DFT results

MACE-MPA-0 (machine-learned potential) predicts that MgCdZnO3 in No. 44 has a volume of 13.7 Å³ per atom.
PET-OMat-S (machine-learned potential) gives the (100) surface plane of MnP-type palladium monosilicide in No. 62 (11.1 Å thick layer) a surface energy of 1.37 J/m².
r2SCAN predicts that MoSeTe in No. 8 (remark: doubtful: it includes the strain energy of another functional's geometry) has a formation energy of -0.52 eV per atom.
Experiment gives Ge (Fd-3m) a volume of 22.64 Å³/atom (298 K, diffraction). PBEsol gives 4H-Ge in P63/mmc a volume of 23.0 Å³ per atom.
SevenNet-l3i5+D3(BJ) (machine-learned potential) predicts that Rb2KAsCl6 in Fm-3m has a volume of 31.6 Å³ per atom.
PW91 gives Hf2TiC3 in No. 71 a density of states within about 0.2 eV of the Fermi level of 0.144 states/eV per atom.
LDA predicts that a Zn-for-Mg substitution (site 2 of 2) in ordered Mg2Ge0.5Sn0.5O4 in No. 156 (1-in-8 replacement) has a substitution energy of 3.03 eV.
PET-OMat-S (machine-learned potential) gives a Sr-for-Ba substitution in Ba2LaCu3O6 in No. 123 (1-in-4 replacement) a substitution energy of 0.01 eV.
PBE gives the (100) surface plane of orthorhombic magnesium silicon nitride in No. 33 (8.0 Å thick layer) an ionization energy of 4.78 eV.
PBE predicts that ordered In0.375Ga0.375Al0.25As in No. 6 (remark: doubtful: it includes the strain energy of another functional's geometry) has an energy of mixing from Ga3AlAs4 and In3AlAs4 in the Pm structure of 7.030 meV/atom.
PBE+D3(BJ) predicts that a 2D form of MoSTe in No. 156 (4 ML) has a mean distance to the nearest neighbour of 2.514 Å, a height between the outermost atoms of 22.73 Å and a mean spacing of the layers of 6.445 Å.
In the lab, Ta2O5 (phase not stated) shows an electron affinity of 3.3 eV. PBEsol gives the (001) surface plane of B-tantalum pentoxide in No. 15 (8.0 Å thick layer) an electron affinity of 5.38 eV.
r2SCAN gives Hf substituting for Ta (6-fold site) in Ta2VN3 in P-6 (25% Hf) (remark: doubtful) a change in volume per atom of 1.577 %.
r2SCAN predicts that TaNbC in No. 156 has a lattice constant a of 3.123 Å, a lattice constant c of 4.963 Å, a density of 11.32 g/cm³, a mean distance to the nearest neighbour of 2.192 Å and a shortest distance between two atoms of 2.187 Å.
PBEsol predicts that the (010) surface plane of m-hafnium oxide (5.2 Å thick layer) has an ionization energy of 3.86 eV.
r2SCAN predicts that the (10-10) surface plane of Pd6GeSi2 in No. 189 (17.0 Å thick layer) has a computed band gap of 0.00 eV.
PET-OMAD-S (machine-learned potential) predicts that an As-for-S substitution (site 7 of 7) in ordered W0.5Mo0.5S1.75Te0.25 in No. 1 (1-in-14 replacement) (remark: doubtful: it includes the strain energy of another functional's geometry) has a substitution energy of 1.39 eV.
Experiment gives undoped CuI (F-43m) a band gap of 2.9 eV (298 K, direct). PBEsol gives a neutral Cu vacancy in gamma-CuI in F-43m (32-atom cell) a computed widest gap near the Fermi level of 1.368 eV and a computed gap between filled and empty levels of 0.000 eV.
rev-vdW-DF2 predicts that a neutral vacancy on the Sb sublattice in antimony telluride in No. 166 (Te-rich limit, 35-atom supercell) (remark: doubtful: it includes the strain energy of another functional's geometry) has a formation energy of 1.03 eV.
PBE0@PBE predicts that the (010) surface plane of monoclinic KO3Cl (11.2 Å thick layer) has an ionization energy of 8.19 eV.
r2SCAN predicts that the (010) surface plane of Ta2VC3 in No. 71 (6.5 Å thick layer) has a surface energy of 1.56 J/m².
r2SCAN gives ZrCoBi in No. 216 a volume of 19.7 Å³ per atom.
In the lab, La2Zr2O7 (Fd-3m) shows a formation enthalpy of -4102 kJ/mol (powder, 298 K, high-temperature oxide melt drop solution calorimetry). SevenNet-l3i5 (machine-learned potential) predicts that lanthanum zirconate in No. 227 has a formation energy of -3.47 eV per atom.
PBE+D3(BJ) gives a 2D form of TiSnS2Se2 in No. 6 (2 ML) (remark: doubtful) a work function of 5.92 eV.
PBEsol predicts that neutral antisite In on the Al sublattice (site 1 of 5) in In2Al5P6As in No. 8 (42 atoms per supercell) has a mean outward shift of the defect site's first shell of neighbours of 0.138 Å and a largest shift of a host atom of 0.148 Å.
SevenNet-l3i5 (machine-learned potential) predicts that the (010) surface plane of SnGeSi4 in No. 44 (6.0 Å film with H-terminated surfaces) has a surface energy relative to the bulk and H2 molecules of 0.270 J/m².
LDA predicts that ScInAlGaO6 in No. 146 (remark: doubtful: it includes the strain energy of another functional's geometry) has a formation energy of -2.81 eV per atom.
PBE gives the (010) surface plane of ordered In0.2Al0.8As0.8Sb0.2 in No. 44 (8.2 Å thick layer) an electron affinity of 3.99 eV.
PET-OMat-S (machine-learned potential) predicts that Ge substituting for Sb (site 1 of 3) in a sheet of BiSb3Se2Te4 (1 in 6) has a substitution energy of 0.23 eV.
Experiment gives LaOF (R-3m) a volume of 15.96 Å³/atom (diffraction). SevenNet-0 (machine-learned potential) predicts that rhombohedral lanthanum oxyfluoride has a volume of 16.2 Å³ per atom.
PBEsol+D3(BJ) predicts that a 2D form of rhombohedral bismuth selenide (2 ML) has an electron effective mass of 0.10 electron masses.
PBE predicts that the (010) surface plane of brookite titanium dioxide in No. 61 (13.9 Å thick layer) has a mean distance to the nearest neighbour of 1.880 Å, a distance between the film's outermost nuclei of 13.51 Å and a shortest distance between two atoms of 1.794 Å.